Simulation summary

In experiments on GaSe (R3m), the band gap is 2.0 eV. According to rev-vdW-DF2, γ-gallium selenide has a computed E_g of 0.62 eV.
At the r2SCAN meta-GGA level, Ba₅LaTh₂₅P₃₂ in P2/m shows a computed E_g of 0.00 eV.
According to r2SCAN+U, PbMgV₂O₈ in C2/m has a computed E_g of 2.37 eV.
At the HSE06 hybrid DFT level, KSrTiTaN₄ in P4/nmm shows a computed E_g of 1.34 eV.
According to HSE06 hybrid DFT, MnTi₂O₅ in Pbam has a computed E_g of 3.08 eV.
According to r2SCAN meta-GGA, Pb₇HgCr₈O₃₂ in P1 has a computed E_g of 2.12 eV.
According to an optimally tuned hybrid with spin-orbit coupling, Li₄GeSe₄ in Pnma has a computed E_g of 3.32 eV.
At the HSEsol level, Hf₁₁MoN₁₆ in P2 shows a computed E_g of 0.84 eV.
According to G0W0 from HSE06 with spin-orbit coupling, cadmium hafnate in R3̄ (start: HSE06) has a computed E_g of 5.38 eV.
At the HSE06 hybrid DFT level, MgZnSiO₄ in R3̄ shows a computed E_g of 5.44 eV.
At the HSE06 hybrid DFT level, HfSn₂O₄ in P4₂/mbc shows a computed E_g of 2.56 eV.
At the HSE06 hybrid DFT level, Cu₃ZnAlSnO₆ in C2 shows a computed E_g of 2.37 eV.
According to HSE06 hybrid DFT, ZrIrAl in P63/mcm has a computed E_g of 0.12 eV.
At the HSE06 hybrid DFT level, ordered K₀.₅Na₀.₅NbTe₂ in P3̄m1 shows a computed E_g of 0.98 eV.
At the HSE06 hybrid DFT level, MgNiO₂ in P4/mmm shows a computed E_g of 4.74 eV.
At the r2SCAN meta-GGA level, Sr3LaH9 in Pmma shows a computed E_g of 1.10 eV.